First-principles data

rhombohedral PtPd3Al3Si (R3), Ag at the Pt position, site fraction 1/4
functional: DFT-r2SCAN
a-axis lattice constant: 6.931 angstrom
unit cell dimension c: 8.294 angstrom
average nearest-neighbor distance at the 13-coordinate dopant site: 2.812 angstrom
relative change in volume per atom: 0.753 %

rhombohedral KNa2Au3As2 (R-3m)
functional: DFT-PBEsol
a-axis lattice constant: 5.759 angstrom
unit cell dimension c: 19.55 angstrom
density: 7.325 g/cc
nearest-neighbor distance averaged over all atoms: 2.776 angstrom
mean interatomic distance between arsenic and its 3 nearest neighbouring atoms: 2.523 angstrom

monoclinic Au7AgSn2Sb2 (C2/m)
functional: DFT-PBEsol
a-axis lattice constant: 5.702 angstrom
length of lattice vector b: 5.705 angstrom
unit cell dimension c: 16.54 angstrom

monoclinic CdGa4Sb4Se (Cm)
functional: DFT-r2SCAN
a-axis lattice constant: 7.506 angstrom
length of lattice vector b: 4.335 angstrom
unit cell dimension c: 17.91 angstrom

hexagonal BaFe2Al9 (P6/mmm)
functional: DFT-r2SCAN
a-axis lattice constant: 7.939 angstrom
unit cell dimension c: 3.950 angstrom
experiment: a = 8.013, c = 3.934 Å (single crystal, 295 K, single-crystal XRD)

tetragonal CoPtNi2 (P4mm)
functional: DFT-r2SCAN
a-axis lattice constant: 2.613 angstrom
unit cell dimension c: 7.013 angstrom

orthorhombic MoCuAl2 (Cmmm)
functional: DFT-r2SCAN
a-axis lattice constant: 5.684 angstrom
length of lattice vector b: 7.208 angstrom
unit cell dimension c: 2.789 angstrom

Ba2MgSbO6 (Fm-3m), Bi substituting for Sb, 1 in 4
functional: DFT-r2SCAN
a-axis lattice constant: 8.234 angstrom
average nearest-neighbor distance at the 6-coordinate dopant site: 2.081 angstrom
relative change in volume per atom: 1.459 %

Pd3Ni5Ge4 (Pm)
functional: DFT-r2SCAN
a-axis lattice constant: 5.054 angstrom
length of lattice vector b: 3.677 angstrom
unit cell dimension c: 8.415 angstrom

rhombohedral Sc4Pt2Zn (R-3m), Ti at the Sc position (11-fold site), site fraction 1/16
functional: DFT-r2SCAN
a-axis lattice constant: 4.610 angstrom
unit cell dimension c: 22.26 angstrom
average nearest-neighbor distance at the 11-coordinate dopant site: 2.977 angstrom
relative change in volume per atom: -0.774 %

tetragonal BaTb2PdO5 (P4/mbm)
functional: DFT-PBEsol
a-axis lattice constant: 6.505 angstrom
unit cell dimension c: 5.837 angstrom
density: 8.628 g/cc
nearest-neighbor distance averaged over all atoms: 2.184 angstrom
smallest interatomic separation: 1.985 angstrom
experiment: a = 6.575, c = 5.856 Å (diffraction)

wurtzite-stannite Cu2HgSiS4, Ru at the Si position, site fraction 1/4
functional: DFT-r2SCAN
a-axis lattice constant: 7.660 angstrom
length of lattice vector b: 6.446 angstrom
unit cell dimension c: 6.266 angstrom
average nearest-neighbor distance at the 4-coordinate dopant site: 2.230 angstrom
relative change in volume per atom: 0.641 %

hexagonal YCu2Al3 (P6/mmm), Ca at the Y position, site fraction 1/6
functional: DFT-r2SCAN
a-axis lattice constant: 5.329 angstrom
unit cell dimension c: 4.025 angstrom
average nearest-neighbor distance at the 18-coordinate dopant site: 3.259 angstrom
relative change in volume per atom: 0.446 %

rhombohedral Ta2Nb4MoC7 (R-3m)
functional: DFT-r2SCAN
a-axis lattice constant: 3.153 angstrom
unit cell dimension c: 54.04 angstrom

orthorhombic RbAgO2 (Pmmm), F at the O position, site fraction 1/16
functional: DFT-HSE06
a-axis lattice constant: 3.054 angstrom
length of lattice vector b: 3.862 angstrom
unit cell dimension c: 6.049 angstrom
average nearest-neighbor distance at the 2-coordinate dopant site: 2.201 angstrom
relative change in volume per atom: 0.981 %

cubic MnHg3Se4 (P-43m), Cu at the Mn position, site fraction 1/4
functional: DFT-r2SCAN
a-axis lattice constant: 6.073 angstrom
average nearest-neighbor distance at the 4-coordinate dopant site: 2.402 angstrom
relative change in volume per atom: -1.656 %

monoclinic WSi5C6 (P2), N at the C position (next to 3 Si and 1 W), site fraction 1/12
functional: DFT-r2SCAN
a-axis lattice constant: 4.415 angstrom
length of lattice vector b: 4.437 angstrom
unit cell dimension c: 7.003 angstrom
average nearest-neighbor distance at the 4-coordinate dopant site: 1.925 angstrom
relative change in volume per atom: -0.861 %

rhombohedral Pd6Ag2Cu3 (R-3m)
functional: DFT-r2SCAN
a-axis lattice constant: 2.759 angstrom
unit cell dimension c: 72.41 angstrom

triclinic Nb2W2Se7Te (P1), S at the Se position (site 3 of 7), site fraction 1/14
functional: r2SCAN+D3(BJ)
a-axis lattice constant: 3.403 angstrom
length of lattice vector b: 5.895 angstrom
unit cell dimension c: 13.46 angstrom
average nearest-neighbor distance at the 3-coordinate dopant site: 2.439 angstrom
relative change in volume per atom: -0.707 %

cubic perovskite rubidium calcium hydride, Y at the Ca position, 7.14% Y doping
functional: DFT-r2SCAN
a-axis lattice constant: 4.510 angstrom
average nearest-neighbor distance at the 6-coordinate dopant site: 2.185 angstrom
relative change in volume per atom: -0.315 %

tetragonal Sr2Au (I4/mcm)
functional: DFT-r2SCAN
a-axis lattice constant: 7.657 angstrom
unit cell dimension c: 7.353 angstrom

indium(III) phosphide (InP), Sr at the In position, site fraction 1/16
functional: DFT-r2SCAN
a-axis lattice constant: 5.958 angstrom
average nearest-neighbor distance at the 4-coordinate dopant site: 2.873 angstrom
relative change in volume per atom: 2.624 %

tetragonal TaMnPd6 (P4/mmm), Hf at the Ta position, site fraction 1/4
functional: DFT-PBEsol
a-axis lattice constant: 3.897 angstrom
unit cell dimension c: 7.763 angstrom
average nearest-neighbor distance at the 12-coordinate dopant site: 2.768 angstrom
relative change in volume per atom: 0.407 %

SnGe4C (Cm)
functional: DFT-r2SCAN
a-axis lattice constant: 12.91 angstrom
length of lattice vector b: 11.47 angstrom
unit cell dimension c: 10.98 angstrom

tetragonal SrLa3Au4 (P4/mmm)
functional: DFT-r2SCAN
a-axis lattice constant: 5.351 angstrom
unit cell dimension c: 7.533 angstrom

K2NiF4-type C2S (I4/mmm), Ta at the Ca position, site fraction 1/10
functional: DFT-HSE06
a-axis lattice constant: 3.549 angstrom
unit cell dimension c: 11.73 angstrom
average nearest-neighbor distance at the 9-coordinate dopant site: 2.514 angstrom
relative change in volume per atom: -0.094 %

Y3Zn2Ga, (110) film, about 8 Å thick
functional: DFT-PBEsol
a-axis lattice constant: 4.971 angstrom
length of lattice vector b: 10.63 angstrom
nearest-neighbor distance averaged over all atoms: 2.988 angstrom
height difference Δz between the highest and lowest atoms: 4.951 angstrom

stannite-type Cu2HgGeS4, Pt at the Cu position, 10% Pt doping
functional: DFT-r2SCAN
a-axis lattice constant: 5.533 angstrom
unit cell dimension c: 10.48 angstrom
relative change in volume per atom: 0.762 %

cubic Ra2Sn (Fm-3m)
functional: DFT-r2SCAN
a-axis lattice constant: 8.656 angstrom
density: 5.846 g/cc
nearest-neighbor distance averaged over all atoms: 3.748 angstrom
smallest interatomic separation: 3.748 angstrom

MgZrNi2, (110)-cut slab, roughly 9 angstroms thick
functional: DFT-PBEsol
a-axis lattice constant: 4.364 angstrom
length of lattice vector b: 6.172 angstrom
nearest-neighbor distance averaged over all atoms: 2.561 angstrom
height difference Δz between the highest and lowest atoms: 6.862 angstrom

monoclinic K2PbSSe (P2_1/m)
functional: DFT-HSE06
a-axis lattice constant: 9.120 angstrom
length of lattice vector b: 4.366 angstrom
unit cell dimension c: 9.584 angstrom
density: 3.555 g/cc
nearest-neighbor distance averaged over all atoms: 2.853 angstrom
angle β between the conventional lattice vectors a and c: 104.0 deg

orthorhombic Pd2P (Cmc2_1), Te at the P position (9-fold site), 25% Te doping
functional: DFT-PBEsol
a-axis lattice constant: 3.153 angstrom
length of lattice vector b: 17.38 angstrom
unit cell dimension c: 6.559 angstrom
average nearest-neighbor distance at the 9-coordinate dopant site: 2.784 angstrom
relative change in volume per atom: 5.419 %